Calculated properties

[DD-r2SCANH] ScSF [Pmmn]: calculated electronic band gap = 3.36 eV
[G0W0 with spin-orbit coupling] monoclinic BiIn2GaS6 [P21/m, No. 11]: calculated electronic band gap = 2.59 eV
[HSE06] LiMg2AlSe4 [I-42m]: calculated electronic band gap = 3.83 eV
[r2SCAN] TiFePd6 [P4/mmm]: calculated electronic band gap = 0.00 eV
[HSE06] GdFeO3-type NaPaO3: calculated electronic band gap = 5.10 eV
[HSE06] monoclinic NaYI4 [P2/c, No. 13]: calculated electronic band gap = 4.00 eV
[HSE06] orthorhombic Sr2SiS4 [Pnma, No. 62]: calculated electronic band gap = 3.93 eV [experimental value: Sr2SiS4 (monoclinic P21/m): band gap = 4.35 eV (powder, diffuse reflectance)]
[HSE06+D3] Al2SiS [I-42d]: calculated electronic band gap = 1.68 eV
[GW (G0W0@r2SCAN)] metanatrolite (Na2Al2Si3O10) [C2]: calculated electronic band gap = 8.27 eV
[HSEsol] monoclinic Pb11ZnSn4Te16 [Cm, No. 8]: calculated electronic band gap = 0.27 eV
[HSE06] triclinic MnNbO4 [P-1, No. 2]: calculated electronic band gap = 2.72 eV
[HSE06] monoclinic lithium tellurite (Li2TeO3) [C2/c, No. 15]: calculated electronic band gap = 4.80 eV
[HSE06] K2AgVSe4 [Fddd]: calculated electronic band gap = 1.92 eV
[r2SCANh] Mg16MnSn15O48 [R3]: calculated electronic band gap = 4.11 eV
[HSE06] tetragonal silicon dioxide (SiO2) [I-42d, No. 122]: calculated electronic band gap = 7.71 eV [experimental value: SiO2 (α-quartz, P3121): band gap = 8.9 eV]
[HSE06] tetragonal Sc2Sb [P4/nmm, No. 129]: calculated electronic band gap = 0.00 eV
[HSE06] monoclinic K2Cu(C2H3O2N3)2·4H2O [P21/c, No. 14]: calculated electronic band gap = 4.25 eV
[GW (G0W0@r2SCAN)] rhombohedral YAg3Te3 [R-3, No. 148], start: r²SCAN: calculated electronic band gap = 1.93 eV
[r2SCAN+rVV10] hexagonal LaGa2 [P6/mmm, No. 191]: calculated electronic band gap = 0.00 eV [experimental value: band gap = 0 eV (a metal, no gap)]
[HSE06] AgNiF3 [Cmcm]: calculated electronic band gap = 3.72 eV
[HSE06] trigonal Ga4Al2O9 [P-3c1, No. 165]: calculated electronic band gap = 5.59 eV
[r2SCAN+rVV10] CaBe2Ge2-type SrPd2Sb2: calculated electronic band gap = 0.00 eV [experimental value: band gap = 0 eV (CaBe2Ge2 type, a metal, no gap)]
[HSE06] tetragonal BaCuSeF [P4/nmm, No. 129]: calculated electronic band gap = 2.53 eV [experimental value: band gap = 3.0 eV (P4/nmm, 298 K, bulk, undoped)]
[r2SCAN] rhombohedral Al4C3 [R-3m]: calculated electronic band gap = 1.70 eV [experimental value: band gap = 2.3 eV (single crystal, optical absorption)]
[HSE06] Lu3Ga5O12 garnet: calculated electronic band gap = 5.19 eV [experimental value: optical gap = 5.53 eV (295 K, absorption onset)]
[r2SCAN] rhombohedral Hf3Fe8Sn [R3m, No. 160]: calculated electronic band gap = 0.00 eV
[r2SCAN+rVV10] monoclinic Ni(C2H3N)2Br2·4H2O [P21/c, No. 14]: calculated electronic band gap = 3.61 eV
[HSE06] rhombohedral ZnMnF6 [R-3, No. 148]: calculated electronic band gap = 4.86 eV
[HSE06] triclinic Ag8RuSb7S8 [P1, No. 1]: calculated electronic band gap = 0.76 eV
[r2SCAN] MnNi3Ga [C2/c]: calculated electronic band gap = 0.00 eV
[HSE06] triclinic BaLaZnRuO6 [P1, No. 1]: calculated electronic band gap = 2.65 eV
[r2SCAN] 27R-silicon carbide: calculated electronic band gap = 2.39 eV [experimental value: SiC (6H, P63mc): band gap = 3.02 eV]